First-principles data

crystal	symmetry	case	measured	theory	remark	result
half-Heusler YNiBi	F-43m	at 4 GPa	YNiBi (F-43m) at ambient pressure: hole mass = 0.4 m_e (powder, 300 K, density-of-states mass from Seebeck and Hall data)	WC	doubtful: the gap is so narrow that the bands may be inverted	hole mass (harmonic mean over directions) 0.206 m_e
Be6Te5O	P31m, trigonal	-	-	LDA	-	hole mass (harmonic mean over directions) 0.355 m_e; shear modulus (Hill average) 48.66 GPa; Young's modulus (Hill average) 120.3 GPa; highest zone-centre vibration of the computed cell 636.9 cm⁻¹; energy of mixing from BeO and BeTe in the P63mc structure 180.9 meV/atom; Poisson's ratio (Hill average) 0.236